DFT results

* tin(IV) sulfide (SnS2) (space group Fd-3m, no. 227): TPSSh computed band gap 1.96 eV; vs measured: SnS2 (CdI2 type, P-3m1): band gap = 2.21 eV (indirect, optical absorption)
* fluorite-type nickel disilicide: HSE06 hybrid DFT compression modulus 160 GPa
* gallium bismuth aluminum oxide (GaBiAl2O6) (space group R3, no. 146), 1 + 1 superlattice: WC computed band gap 2.56 eV
* NaPoS2 (space group I41/amd, no. 141): r2SCAN meta-GGA volume 23.8 Å³ per atom
* zirconium tantalum nitride (ZrTa2N) (space group P4/nmm, no. 129): AM05 DOS near EF (about ±0.4 eV) 0.682 states/eV per atom
* NiAs-type aluminium phosphide: DFT-LDA formation energy per atom -0.43 eV/atom; vs measured: AlP (F-43m): formation enthalpy = -39.3 kcal/mol (298 K)
* BaInSnH (space group P3m1): SevenNet-l3i5 (machine-learned potential) stiffness matrix element C44 14.30 GPa, ω_max(Γ) of the simulation cell 1063 cm⁻¹, νH 0.326, longitudinal wave speed cL in a polycrystal 2.997 km s⁻¹, vt (polycrystal) 1.522 km s⁻¹, Debye temperature from elastic constants 167.9 K
* intermetallic MnVRh2 (space group P4/mmm, no. 123), 4 + 4 superlattice: DFT (PBEsol) formation energy per atom -0.19 eV/atom
* rock-salt PbSe (space group Fm-3m): SevenNet-0 (machine-learned potential) compression modulus 41 GPa; vs measured: bulk modulus = 50 GPa
* ordered MgSn0.5Si0.5N2 (space group Cm, no. 8), 1 + 1 superlattice: DFT (PBEsol) CBM effective mass 0.23 m_e
* RuB2 (space group Pmmn): TM volume 8.9 Å³ per atom; vs measured: volume = 8.97 Å³/atom (diffraction)
* intermetallic CoInSn (space group P4/nbm, no. 125), 2 + 2 superlattice: MACE-MPA-0 (machine-learned potential) formation energy per atom -0.04 eV/atom
* K2AlRhSeS3 (space group Cm, no. 8), 1 + 1 superlattice: HSE06 hybrid DFT volume 21.0 Å³ per atom
* intermetallic LaAg2AlIn (space group P4/mmm, no. 123), 2 + 2 superlattice: LAK DOS near EF (about ±0.4 eV) 0.569 states/eV per atom
* diiron boride (Fe2B) (space group I4/mcm, no. 140): DFT (PBEsol) volume 8.6 Å³ per atom; vs measured: volume = 9.24 Å³/atom (diffraction)
* AgInSeS (space group R3m, no. 160), 1 + 1 superlattice: DFT-LDA (remark: doubtful: the average over energy may be far from the value at the Fermi level itself, and can even change the other way) DOS near EF (about ±0.4 eV) 0.339 states/eV per atom
* intermetallic AgCd5 (space group P4/mmm, no. 123): r2SCAN meta-GGA formation energy per atom 0.01 eV/atom
* ordered TiTa0.5Nb0.5Bi (space group P21/m, no. 11), 2 + 2 superlattice: HSE06 hybrid DFT formation energy per atom -0.03 eV/atom
* intermetallic NiPtCu6 (space group I4mm, no. 107), 1 + 1 superlattice: PET-OMat-S (machine-learned potential) compression modulus 164 GPa
* MgCo2In (space group P4/mmm): r2SCAN meta-GGA formation energy per atom 0.20 eV/atom
* Y3PAs2 (space group I4/mmm, no. 139): HSE06 hybrid DFT DOS near EF (about ±0.4 eV) 0.066 states/eV per atom
* NaTmS2 (space group R-3m): DFT (PBEsol) volume 21.6 Å³ per atom; vs measured: volume = 21.88 Å³/atom (293 K, diffraction)
* ordered K0.5Rb0.5BrF (space group Cmme, no. 67), 2 + 2 superlattice: r2SCAN meta-GGA (remark: doubtful) hole conductivity effective mass (directional harmonic mean) 2.022 m_e
* B4SbAsP2 (space group Pm), 2 + 2 superlattice: r2SCAN meta-GGA formation energy per atom -0.10 eV/atom
* scheelite-type barium molybdate: SevenNet-l3i5 (machine-learned potential) volume 17.6 Å³ per atom; vs measured: volume = 16.67 Å³/atom (298 K, diffraction)
* barium magnesium copper phosphide (Ba2MgCu3P4) (space group P-4m2, no. 115): DFT (PBEsol) volumetric mass density 5.509 g cm⁻³, mean NN distance 2.622 Å, a-axis lattice constant 4.300 Å, lattice parameter c 10.00 Å, average bond length from P to its 4 closest atoms 2.480 Å
* LaSc2Si (space group Cmcm): PET-MAD-S 1.6 (machine-learned potential) formation energy per atom -0.49 eV/atom
* intermetallic HfSnPb (space group C2/m, no. 12), 2 + 2 superlattice: DFT (PBEsol) DOS near EF (about ±0.4 eV) 0.434 states/eV per atom
* nickel digermanide (NiGe2) (space group Fm-3m, no. 225): DFT-LDA DOS near EF (about ±0.4 eV) 0.358 states/eV per atom
* intermetallic NbCuNi (space group Pma2, no. 28), 2 + 2 superlattice: DFT (PBEsol) volumetric mass density 9.215 g cm⁻³, mean NN distance 2.499 Å, a-axis lattice constant 4.793 Å, unit-cell edge length b 6.751 Å, lattice parameter c 4.793 Å, average bond length from Cu to its 6 closest atoms 2.393 Å
* scandium rhodium nickel carbide (ScRh2NiC) (space group P4/mmm, no. 123): DFT (PBEsol) volume 12.6 Å³ per atom
* orthorhombic TiNiSi: r2SCAN+rVV10 formation energy per atom -0.89 eV/atom